DFT results

Within GGA-PBEsol, Cu4Te4Ti (I-42m) (remark: without LO-TO splitting) is found to have a highest Γ-point phonon frequency of 282 cm⁻¹.
Within HISS+SOC, CuPt2W (P4/mmm) (remark: without LO-TO splitting) is found to have a highest Γ-point phonon frequency of 221 cm⁻¹.
GeSi4Sn (P3m1) was studied in r²SCAN (remark: without LO-TO splitting), where its highest Γ-point phonon frequency equals 492 cm⁻¹.
Within r²SCAN, wurtzite GaP (biaxial ε∥ = +1.5%, (11-20) plane) (remark: without LO-TO splitting) is found to have a highest Γ-point phonon frequency of 361 cm⁻¹. When unstrained GaP (F-43m) is measured, the highest zone-centre phonon is 364.2 cm⁻¹ (far-infrared ellipsometry).
NaCl-type InSe (biaxial ε∥ = +1.5%, (001) plane) was studied in PBEsol+SOC (remark: doubtful: the k-mesh, or the interpolation on it, may be too coarse; without LO-TO splitting), where its highest Γ-point phonon frequency equals 119 cm⁻¹. In experiments on unstrained InSe (gamma (layered), R3m), the highest zone-centre phonon is 227 cm⁻¹ (Raman).
N2NbTi (Pmc2_1) was studied in SevenNet-0 (machine-learned potential) (remark: without LO-TO splitting), where its highest Γ-point phonon frequency equals 584 cm⁻¹.
Cd3Se3TeZn (Cm) (-1.5% uniaxial strain parallel to [100]) was studied in GGA-PBEsol (remark: without LO-TO splitting), where its highest Γ-point phonon frequency equals 201 cm⁻¹.
BNi (Cmcm) (-4.5% uniaxial strain parallel to [010]) was studied in MACE-MPA-0 (machine-learned potential) (remark: without LO-TO splitting), where its highest Γ-point phonon frequency equals 737 cm⁻¹.
Mo2NbW (F-43m) was studied in HSE (remark: without LO-TO splitting), where its highest Γ-point phonon frequency equals 258 cm⁻¹.
Within MACE-MPA-0 (machine-learned potential), Ag2Au3Ba (P6/mmm) (remark: without LO-TO splitting) is found to have a highest Γ-point phonon frequency of 156 cm⁻¹.
Within MACE-MPA-0 (machine-learned potential), CdNi4Sc (F-43m) (at the lattice parameters of ScMnNi4) (remark: without LO-TO splitting) is found to have a highest Γ-point phonon frequency of 310 cm⁻¹.
BrTeTl3 (C2/m) (biaxial ε∥ = -1.5%, (100) plane) was studied in SevenNet-l3i5 (machine-learned potential) (remark: without LO-TO splitting), where its highest Γ-point phonon frequency equals 100 cm⁻¹.
Within PET-MAD-S 1.6 (machine-learned potential), HgPb5Te6 (C2/m) (remark: without LO-TO splitting) is found to have a highest Γ-point phonon frequency of 108 cm⁻¹.
Within rVV10, YInS3 (Cmc21) (remark: without LO-TO splitting) is found to have a highest Γ-point phonon frequency of 340 cm⁻¹.
F6RbSb (R-3) was studied in GGA-PBEsol (remark: without LO-TO splitting), where its highest Γ-point phonon frequency equals 617 cm⁻¹.
Within r²SCAN, Si (Ia-3) (remark: without LO-TO splitting) is found to have a highest Γ-point phonon frequency of 462 cm⁻¹. Measurements on Si (diamond cubic, Fd-3m) find a highest zone-centre phonon of 520 cm⁻¹ (single crystal, micro-Raman).
Nb4Ir4Ga2BiSb (I-4) was studied in HSEsol (remark: without LO-TO splitting), where its highest Γ-point phonon frequency equals 267 cm⁻¹.
Within GGA-PBEsol, PtV (Cmmm) (remark: without LO-TO splitting) is found to have a highest Γ-point phonon frequency of 293 cm⁻¹.
Within SOGGA, AgNaPo (P4/nmm) (remark: without LO-TO splitting) is found to have a highest Γ-point phonon frequency of 142 cm⁻¹.
Ga2O5Zn2 (R3m) (biaxial ε∥ = +3%, (10-10) plane) was studied in r²SCAN (remark: without LO-TO splitting), where its highest Γ-point phonon frequency equals 698 cm⁻¹.
Within GGA-PBEsol, PbSb4Sn2Zn (I-4) (at 4.5 GPa) (remark: without LO-TO splitting) is found to have a highest Γ-point phonon frequency of 208 cm⁻¹.
Within optB88-vdW, Al3NiRu2 (P-3m1) (at 7.5 GPa) (remark: without LO-TO splitting) is found to have a highest Γ-point phonon frequency of 365 cm⁻¹.
Within vdW-DF-C09, GeS (Cmcm) (remark: without LO-TO splitting) is found to have a highest Γ-point phonon frequency of 406 cm⁻¹.
LaNNiSi (P4/nmm) was studied in SevenNet-l3i5 (machine-learned potential) (remark: without LO-TO splitting), where its highest Γ-point phonon frequency equals 634 cm⁻¹.
Within r²SCAN, FH3K2Mg (Immm) ((001)-plane biaxial strain: +2%, cell clamped out of plane) (remark: without LO-TO splitting) is found to have a highest Γ-point phonon frequency of 1129 cm⁻¹.
SiGe (Amm2) (+4.5% shear strain between [100] and [001]) was studied in r²SCAN (remark: without LO-TO splitting), where its highest Γ-point phonon frequency equals 487 cm⁻¹. In experiments on Si0.5Ge0.5 (diamond-type random alloy, Fd-3m), the highest zone-centre phonon is 490 cm⁻¹ (film, 300 K, Raman scattering).
Within r²SCAN, Al3N6Sc2Y (P-3m1) (remark: without LO-TO splitting) is found to have a highest Γ-point phonon frequency of 746 cm⁻¹.
Within GGA-PBEsol, θ-Al2O3 (C2/m) (remark: without LO-TO splitting) is found to have a highest Γ-point phonon frequency of 816 cm⁻¹. Experimentally, Al2O3 (corundum, R-3c) has a highest zone-centre phonon of 751 cm⁻¹ (ceramic, Raman backscattering).
Within r²SCAN, NZr (P-62m) ((0001)-plane biaxial strain: +2.4%, cell clamped out of plane) (remark: without LO-TO splitting) is found to have a highest Γ-point phonon frequency of 627 cm⁻¹.
CsO2Sc (P4/nmm) was studied in PET-OMAD-S (machine-learned potential) (remark: without LO-TO splitting), where its highest Γ-point phonon frequency equals 755 cm⁻¹.
Within HSE, NiCoAl (Cmcm) (remark: doubtful; without LO-TO splitting) is found to have a highest Γ-point phonon frequency of 356 cm⁻¹.
Within B3LYP, CoKO2 (P4/nmm) (biaxial ε∥ = -1%, (001) plane) (remark: not the ground state; without LO-TO splitting) is found to have a highest Γ-point phonon frequency of 782 cm⁻¹.